Simulation summary

We ran GW (G₀W₀@r2SCAN) on Hg₂Zn₃SSe₄ (R3m, no. 160) and found that its theoretical Eg^dir is 0.724 eV.
When HgZn₄S₄Te (R3m, no. 160) is calculated with PET-MAD-S 1.6+D3(BJ) (machine-learned potential) (remark: without LO-TO splitting), the highest optical phonon frequency at Γ is 341 cm⁻¹.
When unstrained ReO3 (Pm-3m) is measured, the resistivity is 9.2 μΩ cm (295 K) and the resistivity is 6.95 μΩ cm (300 K). We ran DFT (r2SCAN) on cubic ReO3 (Pm-3m) (+1% uniaxial strain along [111]) and found that its ab-plane electron-phonon resistivity at 300 K is 6.118 μΩ·cm, its phonon-limited resistivity along the c axis at 300 K is 5.926 μΩ·cm, its λ is 0.234 and its electronic MFP λe (T = 300 K) is 22.61 nm.
We ran DFT (PBEsol) on Al₃SbS₄Se₂ (Cm, no. 8) and found that its average electron effective mass is 1.16 mₑ.